Computed values

Within DFT-r2SCAN, Sr$_2$AgSn$_3$ (No. 69) is found to have a unscreened plasma energy of free electrons of 1.88 eV, a least unscreened plasma energy over polarisations of 1.37 eV, a lowest plasmon of 11.25 eV, a sunlight absorbed by an opaque piece of 54 %, a daylight through a 10 nm film of 23 % and a width of hyperbolic range of 0.00 eV.
As measured, Pb (Fm-3m) has a plasma energy of 7.36 eV (from a Drude fit to permittivity). Within DFT-r2SCAN, hcp Pb is found to have a unscreened plasma energy of free electrons of 8.85 eV, a least unscreened plasma energy over polarisations of 8.66 eV, a lowest plasmon of 12.80 eV, a plasmonic quality −ε1/ε2 at 633 nm of 0.50, a sunlight absorbed by an opaque piece of 21 % and a daylight through a 10 nm film of 13 %.
Zr$_3$Ni$_2$Ge$_4$ (No. 12) was studied in DFT-r2SCAN, where its unscreened plasma energy of free electrons equals 2.82 eV, its least unscreened plasma energy over polarisations equals 2.57 eV, its lowest plasmon equals 17.84 eV, its sunlight absorbed by an opaque piece equals 46 %, its daylight through a 10 nm film equals 23 % and its width of hyperbolic range equals 0.00 eV.
Within DFT-r2SCAN, Nb2Cu (P4/nmm) is found to have a unscreened plasma energy of free electrons of 4.92 eV, a least unscreened plasma energy over polarisations of 4.16 eV, a lowest plasmon of 12.03 eV, a plasmonic quality −ε1/ε2 at 633 nm of 0.08, a sunlight absorbed by an opaque piece of 38 % and a daylight through a 10 nm film of 16 %.
Within DFT-r2SCAN, Au7Zn2Ga2 (Imm2) is found to have a unscreened plasma energy of free electrons of 6.61 eV, a least unscreened plasma energy over polarisations of 5.63 eV, a plasmonic quality −ε1/ε2 at 633 nm of 1.1, a sunlight absorbed by an opaque piece of 22 %, a daylight through a 10 nm film of 25 % and a width of hyperbolic range of 0.00 eV.
Hf3Ag2 (I4/mmm) was studied in DFT-r2SCAN, where its unscreened plasma energy of free electrons equals 3.95 eV, its least unscreened plasma energy over polarisations equals 3.01 eV, its lowest plasmon equals 12.61 eV, its sunlight absorbed by an opaque piece equals 44 %, its daylight through a 10 nm film equals 21 % and its width of hyperbolic range equals 0.00 eV.
Within DFT-r2SCAN, V$_3$MoFe$_2$ (No. 123) is found to have a unscreened plasma energy of free electrons of 5.18 eV, a lowest plasmon of 13.18 eV, a sunlight absorbed by an opaque piece of 39 %, a daylight through a 10 nm film of 15 %, a width of hyperbolic range of 0.00 eV and a mean interband ε2 from 800 to 2500 nm of 37.
C15b YMgNi$_4$ was studied in DFT-r2SCAN, where its unscreened plasma energy of free electrons equals 3.58 eV, its lowest plasmon equals 8.67 eV, its plasmonic quality −ε1/ε2 at 633 nm equals 0.69, its sunlight absorbed by an opaque piece equals 37 %, its daylight through a 10 nm film equals 31 % and its mean interband ε2 from 800 to 2500 nm equals 53.
Within DFT-r2SCAN, Hf2AuGa3 (Cm) is found to have a unscreened plasma energy of free electrons of 3.57 eV, a least unscreened plasma energy over polarisations of 3.24 eV, a lowest plasmon of 15.03 eV, a sunlight absorbed by an opaque piece of 45 %, a daylight through a 10 nm film of 22 % and a width of hyperbolic range of 0.00 eV.
Within DFT-r2SCAN, CaMg$_5$Ni$_2$ (No. 71) is found to have a unscreened plasma energy of free electrons of 5.19 eV, a least unscreened plasma energy over polarisations of 4.95 eV, a lowest plasmon of 10.66 eV, a plasmonic quality −ε1/ε2 at 633 nm of 0.49, a sunlight absorbed by an opaque piece of 27 % and a daylight through a 10 nm film of 24 %.
Within DFT-r2SCAN, Rh$_3$AgZn$_4$ (No. 123) is found to have a unscreened plasma energy of free electrons of 5.37 eV, a least unscreened plasma energy over polarisations of 4.41 eV, a plasmonic quality −ε1/ε2 at 633 nm of 0.19, a sunlight absorbed by an opaque piece of 38 %, a daylight through a 10 nm film of 27 % and a width of hyperbolic range of 0.00 eV.
CaRu$_2$C$_2$ (No. 70) was studied in DFT-r2SCAN, where its unscreened plasma energy of free electrons equals 2.74 eV, its least unscreened plasma energy over polarisations equals 2.21 eV, its lowest plasmon equals 13.97 eV, its sunlight absorbed by an opaque piece equals 52 %, its daylight through a 10 nm film equals 22 % and its width of hyperbolic range equals 0.00 eV.
VNi4Pt (F-43m) was studied in DFT-r2SCAN, where its unscreened plasma energy of free electrons equals 3.07 eV, its lowest plasmon equals 9.06 eV, its plasmonic quality −ε1/ε2 at 633 nm equals 0.41, its sunlight absorbed by an opaque piece equals 29 %, its daylight through a 10 nm film equals 13 % and its mean interband ε2 from 800 to 2500 nm equals 90.
Zr$_6$IrIn$_2$ (No. 189) was studied in DFT-r2SCAN, where its unscreened plasma energy of free electrons equals 3.42 eV, its least unscreened plasma energy over polarisations equals 2.12 eV, its lowest plasmon equals 15.31 eV, its sunlight absorbed by an opaque piece equals 45 %, its daylight through a 10 nm film equals 25 % and its width of hyperbolic range equals 0.00 eV.
YGaSi (Imma) was studied in DFT-r2SCAN, where its unscreened plasma energy of free electrons equals 3.60 eV, its least unscreened plasma energy over polarisations equals 2.84 eV, its lowest plasmon equals 14.90 eV, its plasmonic quality −ε1/ε2 at 633 nm equals 0.12, its sunlight absorbed by an opaque piece equals 41 % and its daylight through a 10 nm film equals 22 %.
BaAgZn$_2$ (No. 59) was studied in DFT-r2SCAN, where its unscreened plasma energy of free electrons equals 4.55 eV, its least unscreened plasma energy over polarisations equals 2.34 eV, its lowest plasmon equals 8.07 eV, its plasmonic quality −ε1/ε2 at 633 nm equals 0.64, its sunlight absorbed by an opaque piece equals 35 % and its daylight through a 10 nm film equals 39 %.
Within DFT-r2SCAN, LaScB12 (P4/mmm) is found to have a unscreened plasma energy of free electrons of 4.76 eV, a least unscreened plasma energy over polarisations of 4.34 eV, a lowest plasmon of 1.63 eV, a width of clear window above plasmon of 0.00 eV, a sunlight absorbed by an opaque piece of 53 % and a daylight through a 10 nm film of 64 %.
Ti$_2$Ta$_3$Mo$_4$ (No. 164) was studied in DFT-r2SCAN, where its unscreened plasma energy of free electrons equals 5.18 eV, its least unscreened plasma energy over polarisations equals 5.11 eV, its lowest plasmon equals 10.98 eV, its plasmonic quality −ε1/ε2 at 633 nm equals 0.06, its sunlight absorbed by an opaque piece equals 35 % and its daylight through a 10 nm film equals 20 %.
CrFe (No. 129) was studied in DFT-r2SCAN, where its unscreened plasma energy of free electrons equals 3.71 eV, its least unscreened plasma energy over polarisations equals 2.93 eV, its lowest plasmon equals 16.21 eV, its sunlight absorbed by an opaque piece equals 41 %, its daylight through a 10 nm film equals 16 % and its width of hyperbolic range equals 0.00 eV.
Within DFT-r2SCAN, Nb$_6$CoAs$_2$ (No. 189) is found to have a unscreened plasma energy of free electrons of 3.14 eV, a least unscreened plasma energy over polarisations of 3.00 eV, a lowest plasmon of 20.57 eV, a sunlight absorbed by an opaque piece of 40 %, a daylight through a 10 nm film of 19 % and a width of hyperbolic range of 0.00 eV.
Y$_3$Mg$_2$Pd$_3$ (No. 193) was studied in DFT-r2SCAN, where its unscreened plasma energy of free electrons equals 2.76 eV, its lowest plasmon equals 11.54 eV, its plasmonic quality −ε1/ε2 at 633 nm equals 0.50, its sunlight absorbed by an opaque piece equals 37 %, its daylight through a 10 nm film equals 35 % and its width of hyperbolic range equals 0.00 eV.
Within DFT-r2SCAN, V12Rh3Si (Pmmm) is found to have a unscreened plasma energy of free electrons of 2.51 eV, a least unscreened plasma energy over polarisations of 1.67 eV, a lowest plasmon of 16.67 eV, a plasmonic quality −ε1/ε2 at 633 nm of 0.21, a sunlight absorbed by an opaque piece of 32 % and a daylight through a 10 nm film of 11 %.
Rh$_2$ZnIn$_2$ (No. 71) was studied in DFT-r2SCAN, where its unscreened plasma energy of free electrons equals 5.74 eV, its least unscreened plasma energy over polarisations equals 4.14 eV, its lowest plasmon equals 13.26 eV, its plasmonic quality −ε1/ε2 at 633 nm equals 0.36, its sunlight absorbed by an opaque piece equals 41 % and its daylight through a 10 nm film equals 36 %.
Within r2SCAN+rVV10, La7BiSb2N2 (I4/mmm) is found to have a unscreened plasma energy of free electrons of 3.27 eV, a least unscreened plasma energy over polarisations of 1.61 eV, a lowest plasmon of 11.13 eV, a sunlight absorbed by an opaque piece of 54 %, a daylight through a 10 nm film of 53 % and a width of hyperbolic range of 0.00 eV.
Fe$_5$Ni (No. 65) was studied in DFT-r2SCAN, where its unscreened plasma energy of free electrons equals 6.42 eV, its least unscreened plasma energy over polarisations equals 6.13 eV, its lowest plasmon equals 16.04 eV, its plasmonic quality −ε1/ε2 at 633 nm equals 0.23, its sunlight absorbed by an opaque piece equals 36 % and its daylight through a 10 nm film equals 24 %.
Within DFT-r2SCAN, Ba2Au6InSi (R-3m) is found to have a unscreened plasma energy of free electrons of 3.94 eV, a least unscreened plasma energy over polarisations of 3.27 eV, a lowest plasmon of 9.20 eV, a plasmonic quality −ε1/ε2 at 633 nm of 0.61, a sunlight absorbed by an opaque piece of 38 % and a daylight through a 10 nm film of 36 %.
CaLaAu$_4$ (No. 119) was studied in DFT-r2SCAN, where its unscreened plasma energy of free electrons equals 3.56 eV, its least unscreened plasma energy over polarisations equals 3.35 eV, its lowest plasmon equals 10.39 eV, its plasmonic quality −ε1/ε2 at 633 nm equals 0.41, its sunlight absorbed by an opaque piece equals 42 % and its daylight through a 10 nm film equals 39 %.
Within DFT-r2SCAN, tetragonal ErSi$_2$ is found to have a unscreened plasma energy of free electrons of 5.31 eV, a least unscreened plasma energy over polarisations of 4.49 eV, a lowest plasmon of 16.13 eV, a plasmonic quality −ε1/ε2 at 633 nm of 0.37, a sunlight absorbed by an opaque piece of 34 % and a daylight through a 10 nm film of 19 %.
La$_2$AgSi$_3$ (No. 69) was studied in DFT-r2SCAN, where its unscreened plasma energy of free electrons equals 2.35 eV, its least unscreened plasma energy over polarisations equals 2.21 eV, its lowest plasmon equals 13.50 eV, its sunlight absorbed by an opaque piece equals 51 %, its daylight through a 10 nm film equals 28 % and its width of hyperbolic range equals 0.00 eV.
Within DFT-r2SCAN, VFeRuGe (No. 216) is found to have a unscreened plasma energy of free electrons of 2.46 eV, a lowest plasmon of 21.02 eV, a sunlight absorbed by an opaque piece of 43 %, a daylight through a 10 nm film of 17 % and a mean interband ε2 from 800 to 2500 nm of 40.
Within DFT-r2SCAN, ZrTiC (C2/m) is found to have a unscreened plasma energy of free electrons of 3.35 eV, a least unscreened plasma energy over polarisations of 2.51 eV, a lowest plasmon of 17.06 eV, a sunlight absorbed by an opaque piece of 49 %, a daylight through a 10 nm film of 36 % and a width of hyperbolic range of 0.00 eV.
Sc$_4$Pd$_3$Sn (No. 166) was studied in DFT-r2SCAN, where its unscreened plasma energy of free electrons equals 4.22 eV, its least unscreened plasma energy over polarisations equals 3.67 eV, its lowest plasmon equals 12.62 eV, its plasmonic quality −ε1/ε2 at 633 nm equals 0.17, its sunlight absorbed by an opaque piece equals 44 % and its daylight through a 10 nm film equals 44 %.